DFT results

GGA-PBEsol predicts that O3-NaScO2 (R-3m) (remark: without LO-TO splitting) has a top zone-centre optical mode of 529 cm^-1.
GGA-PBEsol gives NaCl-type LaSe (remark: without LO-TO splitting) a top zone-centre optical mode of 188 cm^-1.
PET-OMAD-S (machine-learned potential) gives chalcopyrite ZnSnP2 (I-42d) (remark: without LO-TO splitting) a top zone-centre optical mode of 346 cm^-1.
PET-OMAD-S (machine-learned potential) gives ordered Hg0.5Zn0.5Se (R3m) (remark: without LO-TO splitting) a top zone-centre optical mode of 208 cm^-1.
PET-OMat-S (machine-learned potential) gives ordered Ta0.5Nb0.5C (P-6m2) (remark: without LO-TO splitting) a top zone-centre optical mode of 651 cm^-1.
PET-OMAD-S (machine-learned potential) gives rocksalt NbC (Fm-3m) (-1.2% uniaxial strain parallel to [110]) (remark: without LO-TO splitting) a top zone-centre optical mode of 530 cm^-1. When unstrained NbC (Fm-3m) is measured, the zone-centre TO phonon is 17 THz, or 567 cm⁻¹ (zone-centre optical mode, TO and LO not distinguished).
GGA-PBE gives rocksalt YS (Fm-3m) (remark: without LO-TO splitting) a top zone-centre optical mode of 282 cm^-1.
GGA-PBEsol predicts that BaMg2P2 (P-3m1) (remark: without LO-TO splitting) has a top zone-centre optical mode of 302 cm^-1.
r²SCAN predicts that HfNbB2 (R-3m) (remark: without LO-TO splitting) has a top zone-centre optical mode of 626 cm^-1.
GGA-PBEsol predicts that zincblende GaP (biaxially strained by -1% in the (111) plane) (remark: without LO-TO splitting) has a top zone-centre optical mode of 365 cm^-1. When unstrained GaP (zinc blende, F-43m) is measured, the highest zone-centre phonon is 367 cm⁻¹ (Raman spectroscopy).
optB88-vdW gives ZrS (P-6m2) (on the lattice of TiS) (remark: without LO-TO splitting) a top zone-centre optical mode of 439 cm^-1.
r²SCAN gives cubic perovskite KVF3 (remark: not the ground state; without LO-TO splitting) a top zone-centre optical mode of 487 cm^-1.
PET-OMat-S (machine-learned potential) predicts that TaSbS2 (P-6m2) (remark: without LO-TO splitting) has a top zone-centre optical mode of 387 cm^-1.
GGA-PBEsol predicts that HfWNbC3 (P3m1) (remark: without LO-TO splitting) has a top zone-centre optical mode of 648 cm^-1.
r²SCAN predicts that RhCuAl2 (P4/mmm) (remark: without LO-TO splitting) has a top zone-centre optical mode of 376 cm^-1.
r²SCAN predicts that WNbMo2 (Fm-3m) (remark: without LO-TO splitting) has a top zone-centre optical mode of 251 cm^-1.